Formula; Symmetry; Case; Theory; Remark; Result; experimental value
SnHg3Se4; Pmn21, #31; -; r²SCAN+D3(BJ)+SOC; doubtful: it includes the strain energy of another functional's geometry; ΔE_f -0.20 eV/atom; -
Na2InGaSe4; I-4; (100) surface, 13.4 Å film; PBEsol; -; conduction band minimum below the vacuum level 4.33 eV; -
chalcopyrite AgAlS2; -; scandium atom occupying an aluminum lattice site, 10% Sc; r²SCANh; -; "computed largest energy gap near the Fermi level 3.219 eV; computed electronic gap between occupied and empty levels 3.219 eV"; undoped AgAlS2 (I-42d): band gap 3.13 eV (single crystal, room-temperature gap)
L12 Pt3In; Pm-3m; As substituting for In, 25% As; r²SCAN; -; density of states within about 0.4 eV of the Fermi energy 0.551 states/eV per atom; -
Ca4Al2N; -; (110)-oriented slab, about 8 Å thick (on the ordered crystal's own axes), with Sr for the outermost Ca; HSE06; -; E_vac − E_F 2.49 eV; -
VZrCN; R-3m; (11-20) surface, 6.2 Å film; PBEsol+DMFT; -; "largest lasting magnetic moment of any d shell in the paramagnetic regime 0.264 μB; largest instantaneous d-shell magnetic moment 1.780 μB; quasiparticle mass enhancement 1/Z 1.205"; -
Zr9Mo4O3; P63/mmc, #194; fluorine atom occupying an oxygen lattice site, 1 in 6; r²SCAN; -; "lattice parameter a 8.679 Å; cell length c 8.503 Å; ⟨d_NN⟩ (dopant site, 6-fold coordination) 2.383 Å; relative change in mean atomic volume 0.725 %"; -
SrPdZnGe2; I-4m2; (100) surface, 4.3 Å film; r²SCAN+SOC; -; surface energy 0.95 J m-2; -